First-principles data

We ran PBEsol on rhombohedral scandium(III) sulfide [R-3, rhombohedral] (at a pressure of 2 GPa) and found that its volume is 20.4 Å³ per atom.

When tetragonal InBN2 [P-4m2, tetragonal] is calculated with LDA, the volume is 9.8 Å³ per atom.

We ran MACE-MPA-0 (machine-learned potential) on Nb3Co2Cu [P-3m1] (-1% uniaxial strain along [11-20]) and found that its volume is 14.5 Å³ per atom.

We ran PBEsol on rhombohedral BaAl2As2 [R-3m, rhombohedral] and found that its volume is 25.9 Å³ per atom.

When RbLiCaSe2 [I-4m2] is calculated with PBEsol, the volume is 29.8 Å³ per atom.

When rhombohedral In3AlAs4 [R3m, rhombohedral] is calculated with PET-OMAD-S (machine-learned potential), the volume is 26.9 Å³ per atom.

We ran MACE-MPA-0 (machine-learned potential) on GaAlAsSb [Pmm2] (-2.4% biaxial strain in the (001) plane) and found that its volume is 25.9 Å³ per atom.

When rhombohedral Ta2Nb5 [R-3m, rhombohedral] is calculated with BEEF-vdW, the volume is 18.3 Å³ per atom.

When LiPd2In [Fm-3m] is calculated with HSE06, the volume is 15.7 Å³ per atom.

When rhombohedral Ag2Ga2S3Se [R3m, rhombohedral] is calculated with BEEF-vdW, the volume is 26.2 Å³ per atom.

We ran PBEsol on tetragonal Cs2PoBrCl5 [I4mm, tetragonal] and found that its volume is 33.2 Å³ per atom.

We ran HSE06 on trigonal SiGe4C [P3m1, trigonal] (under uniaxial strain of +2.25% in the [1-100] direction) and found that its volume is 18.9 Å³ per atom.

When orthorhombic Li4CuNBrCl [Imm2, orthorhombic] is calculated with r2SCAN, the volume is 16.4 Å³ per atom.

When rhombohedral Mg2STe [R3m, rhombohedral] ((0001) in-plane biaxial strain of +3%) is calculated with r2SCAN, the volume is 28.8 Å³ per atom.

When L10 VPt ((001) in-plane biaxial strain of -2%) is calculated with r2SCAN-L, the volume is 13.9 Å³ per atom. Measurements on unstrained VPt (P4/mmm) find a volume of 14.08 Å³/atom (diffraction).

We ran PBEsol on beta-cristobalite silica [I-42d, tetragonal] ((110) in-plane biaxial strain of +1.5%) and found that its volume is 15.6 Å³ per atom. Experimentally, unstrained SiO2 (P3121) has a volume of 12.58 Å³/atom (diffraction).